FePd₂PtNi₄ in P4mm, #99, ε_[001] = +2.25%, uniaxial by r²SCAN => volume per atom 12.6 Å^3/atom
rhodium aluminide (RhAl) in P3m1, #156 by r²SCAN => density of states within about 0.2 eV of the Fermi energy 0.658 states/eV per atom, avg. Fermi velocity v_F 4.919 10⁵ m/s
HfZrNb₂O₈ in Pm, #6 by MACE-MPA-0 (machine-learned potential) => B_0 150 GPa
GeSb₂S₄ in R3̄m, #166 by GGA-PBEsol => formation energy from the elements -0.09 eV/atom
Fe₂Ni in C2/m, #12, -1% biaxial strain parallel to (001) by MEAM (force field) => volume per atom 11.5 Å^3/atom
akimotoite (magnesium metasilicate) by rigid-ion Morse (force field) => volume per atom 9.3 Å^3/atom; vs expt.: volume 8.75 Å³/atom (diffraction)
In2GaAlSe6 in R3 by GGA-PBE (remark: doubtful: it includes the strain energy of another functional's geometry) => formation energy from the elements -0.52 eV/atom
BaCaNI in Pmm2, #25, under 4 GPa pressure by GGA-PBE => density of states within about 0.2 eV of the Fermi energy 0.073 states/eV per atom
Zr₂HF in P4̄m2, #115 by GGA-PBEsol => density of states within about 0.2 eV of the Fermi energy 0.470 states/eV per atom, avg. Fermi velocity v_F 3.480 10⁵ m/s
GeSi₇C₈ in P3m1, #156 by HSE06@PBE => calculated E_gap 2.89 eV
In₂SeS in Pmn2₁, #31, -0.8% biaxial strain parallel to (001) by GGA-PBE => electron band mass 0.32 m_e
platinum (Pt) in Im3̄m, #229 by PET-OMAD-S (machine-learned potential) => volume per atom 15.2 Å^3/atom; vs expt.: Pt (Fm-3m): volume 15.09 Å³/atom (diffraction)
Hg₃Sb in Pm3̄m, #221 by DFT-LDA => crystal density 13.15 g/cm^3, mean nearest-neighbor separation 3.184 Å, unit-cell parameter a 4.503 Å, average distance from the Hg site to its 12 nearest neighbors 3.184 Å
Li2CoCl4 in Cmmm by LDA+U => largest local spin magnetic moment μ_spin 2.613 μB; vs expt.: ordered moment 2.19 μB (for Co, in a crystal that orders only below 7 K, at 3.5 K, by neutron diffraction, on a powder)
barium manganese fluoride (BaMnF₄) in Cmc2₁, #36, FM state by GGA-PBE => magnetic moment 0.83 μB per atom
Ta2Nb2AsP3 in C2, +1% uniaxial strain along [100] by GGA-PBE => volume per atom 16.4 Å^3/atom
In₂Ga₃P₄As in Imm2, #44 by GFN1-xTB (tight binding) => arithmetic mean of the Voigt and Reuss shear moduli 32.67 GPa, VRH Young's modulus 84.84 GPa
fluorite-type SrCl2 in Fm-3m by MACE-MPA-0 (machine-learned potential) => arithmetic mean of the Voigt and Reuss shear moduli 13.51 GPa, VRH Young's modulus 36.15 GPa, elastic stiffness constant C11 71.71 GPa, elastic stiffness constant C12 19.82 GPa, elastic stiffness constant C44 8.46 GPa, polycrystalline Poisson's ratio ν (Hill average) 0.338; vs expt.: shear modulus 14.69 GPa (fluorite, 300 K, Hill average from single-crystal constants, resonance), C11 70.2 GPa (195 K, ultrasonic pulse echo), C12 16.4 GPa, C44 9.72 GPa (195 K, ultrasonic pulse echo), Poisson's ratio 0.327 (fluorite, single crystal, 298 K, isotropic Hill average from single-crystal elastic constants, Brillouin scattering)
tetrataenite (FeNi), under 1.5 GPa pressure by DFT-LDA => volume per atom 10.3 Å^3/atom; vs expt.: FeNi (P4/mmm) at ambient pressure: volume 11.49 Å³/atom (diffraction)
K₂PbSnH₆ in P4/mmm, #123 by r²SCAN => calculated E_gap 0.00 eV
KSbS2 in R-3m by GGA-PBE => crystal density 3.509 g/cm^3, mean nearest-neighbor separation 2.904 Å, unit-cell parameter a 4.068 Å, length of lattice vector c 22.28 Å, average distance from the Sb site to its 6 nearest neighbors 2.803 Å; vs expt.: KSbS2 (monoclinic, C2/c): density 3.26 g/cm³ (X-ray density)
Mo₂SSe₃ in P6̄m2, #187 by PBE+D3(BJ) => electron band mass 0.67 m_e
monoclinic indium vanadate in C2/m, #12 by GGA-PBEsol (remark: without LO-TO splitting) => highest optical phonon frequency at Γ 967 cm^-1; vs expt.: InVO4 (Cmcm): highest zone-centre phonon 918 cm⁻¹ (Raman)
thallium hexafluoroarsenate (TlAsF₆) in R3̄, #148 by GGA-PBEsol => volume per atom 15.4 Å^3/atom